According to GGA-PBEsol, 14H-SiC (P3m1) has a volume per atom of 10.3 Å3/atom. As measured, it has a volume of 10.35 Å³/atom (diffraction). At the rigid-ion Morse (force field) level, rhombohedral ordered ZnZr0.5Ti0.5O3 (No. 148) (R-3 ordering, 0% unlike pairs) shows a total-energy difference E − E(ordered R3) of 14.53 meV/atom.